First-principles data

## orthorhombic Ca2Si (Pnma), -2% uniaxial strain along [010]
GGA-PBEsol results
lattice parameter along the a axis: 7.524 Å
length of lattice vector b: 4.694 Å
lattice parameter c: 9.002 Å
mass per unit volume: 2.261 g/cm³
average nearest-neighbor distance: 3.003 Å
d$_{min}$(Ca–first shell): 2.944 Å
experiment: Ca2Si (Pnma): a = 7.691, b = 4.817, c = 9.048 Å (powder, diffraction, on the paper's own axes); unstrained Ca2Si (Pnma): density = 2.12 g/cm³ (X-ray)

## FeCuSi$_{4}$ (R-3m)
GGA-PBE results
calculated bandgap: 0.00 eV

## La$_{8}$N$_{4}$Te$_{3}$Se$_{3}$ (Pm)
GGA-PBEsol results
hole conductivity effective mass (directional harmonic mean): 0.816 m₀

## high quartz (SiO$_{2}$), +2.4% biaxial strain in the (0001) plane
GGA-PBEsol results
remark: doubtful
hole conductivity effective mass (directional harmonic mean): 2.381 m₀
strain energy per atom: 6.974 meV atom⁻¹

## B$_{6}$N$_{5}$P (Cm)
GFN1-xTB (tight binding) results
average volume per atom: 6.9 A^3/atom

## Zn$_{2}$SeTe (P3m1)
Stillinger-Weber (force field) results
average volume per atom: 25.6 A^3/atom

## RuMnS4 (Cmmm)
GGA-PBEsol results
remark: not the ground state
density of electronic states g(E) within roughly 0.2 eV on either side of the Fermi level: 0.830 states/eV per atom
spin polarisation near the Fermi level: 9.59 %
largest local spin magnetic moment μ$_{spin}$: 2.164 μ_B

## Gd$_{3}$AlGe (Pm-3m)
GGA-PBE results
average volume per atom: 32.5 A^3/atom

## MgCdGa$_{2}$Al$_{2}$O$_{8}$ (Imm2), +1% uniaxial strain along [100]
GGA-PBEsol results
average volume per atom: 10.6 A^3/atom

## Ge$_{5}$Sn$_{3}$ (P3m1), -1% biaxial strain in the (11-20) plane
GGA-PBE results
density of electronic states g(E) within roughly 0.2 eV on either side of the Fermi level: 0.067 states/eV per atom
strain energy per atom: 2.058 meV atom⁻¹
average in-plane stress (tensile positive): -1.079 GPa

## rutile HfO$_{2}$, +1% uniaxial strain along [110]
GGA-PBEsol results
strain energy per atom: 1.542 meV atom⁻¹
uniaxial tensile stress (negative in compression): 3.882 GPa

## Sn (Pm-3m)
LDA+SOC results
average volume per atom: 27.4 A^3/atom
experiment: Sn (I41/amd): volume = 27.05 Å³/atom (diffraction)

## AuAgZn2 (Fm-3m)
SevenNet-l3i5 (machine-learned potential) results
lowest zone-center optical phonon frequency (negative if imaginary): 82.11 cm-1

## InGaSSe (P3m1), +3.6% biaxial strain in the (0001) plane
MACE-MPA-0+D3(BJ) (machine-learned potential) results
remark: without LO-TO splitting
highest optical phonon frequency at Γ: 273 cm-1

## MgZn$_{3}$O$_{4}$ (P3m1)
GGA-PBE results
lowest zone-center optical phonon frequency (negative if imaginary): 72.51 cm-1

## In$_{2}$Ga$_{3}$P$_{4}$As (Imm2), +0.8% biaxial strain in the (010) plane
revPBE results
electron effective mass: 0.06 m₀